Computed values

With HSE06, we obtain for BiMoAsO6 (C2) a net magnetic moment of 0.0 μB per atom.
With r2SCAN+rVV10, we obtain for YPt3Ge (P4mm) a formation energy of -1.0 eV per atom.
With G0W0 with spin-orbit coupling, we obtain for Zn2Si2As3P (C2) a calculated band gap of 1.9 eV.
With Boltzmann equation in r2SCAN+U, we obtain for CoTi2O5 (Cmcm) (remark: without scattering by spins) a ratio of the best direction's lattice thermal conductivity to the worst's at 300 K by the Boltzmann equation in r2SCAN+U of 1.12, a lattice thermal conductivity in its worst direction at 300 K by the Boltzmann equation in r2SCAN+U of 8.32 W/(m K), a mean lattice thermal conductivity at 300 K by the Boltzmann equation in r2SCAN+U of 8.76 W/(m K) and a mean lattice thermal conductivity in r2SCAN+U at 300 K in grains of 50 nm of 4.5 W/(m K). Experiment gives it a thermal conductivity of 3.045 W/(m K) (polycrystal, 295 K, transient plane source).
With r2SCAN, we obtain for the (031) face of La6CoHg2 (Amm2) (nonmagnetic calculation) a surface energy of 0.8 J/m².
Calculations on Mg2Al2Se4S (P-3m1) with PBEsol, with the gap widened to HSE06's yield an electronic permittivity with the gap widened to HSE06's of 5.3 and a static permittivity with the gap widened to HSE06's of 10.2.
With r2SCAN+rVV10, we obtain for the (010) face of CsNdMnS3 (Cmcm) (remark: 4f levels left out) an ionization potential of 2.9 eV.
With r2SCAN with independent particles and HSE06's gap, where absorption reaches 1 per μm, we obtain for Y2Te4O11 (C2/c) (gap: HSE06, wavelength: 589, thickness: 500) (remark: by direct transitions alone, 0.12 eV above the indirect gap) a photon energy at which absorption reaches 1 per μm of 4.84 eV.
With r2SCAN+rVV10, we obtain for Sr2PdO3 (Immm) a density-of-states mass of the electrons of 1.99 mₑ, a density-of-states mass of the holes of 6.27 mₑ, an electrons' least distance to the next band, among the states near their edge of 2.92 eV, an electron mass in the lightest direction of 0.18 mₑ, an electron mass in the heaviest direction of 11.48 mₑ and a distance from the electrons' edge to the other spin's of 0.00 eV.
With phonons alone in r2SCAN, at 300 K, we obtain for CaGaGe (P63/mmc) a mean free path of electrons at 300 K in r2SCAN, with any correction for spin-orbit coupling of 6.4 nm and a phonon-limited resistivity at 300 K of 110.72 μΩ cm.
Calculations on SrGaSbO5 (C2/c) with r2SCAN yield a density of 5.56 g/cm³, an energy above competing phases of -9 meV/atom and a cohesive energy of 4.94 eV/atom.
Calculations on AgZn2InTe4 (I-4) with r2SCAN with independent particles and HSE06's gap, where absorption reaches 1 per μm yield a photon energy at which absorption reaches 1 per μm of 1.50 eV.
With r2SCAN, we obtain for MgZnTi2O6 (R3) a calculated least direct gap of 3.75 eV.
Calculations on In2TiO5 (Pnma) (gap: HSE06, wavelength: 633, height: 127) with an index that was given by hand (remark: with an index that was given by hand) yield a least pitch of two waveguides at 633 nm of 894 nm and a highest principal refractive index at 633 nm of 2.25.
With r2SCAN+rVV10, we obtain for BiSb (R3m) a formation energy of 0.0 eV per atom.
Calculations on Hf2CS MAX phase with r2SCAN, from the optical spectrum yield a plasma energy of the free electrons of 3.43 eV.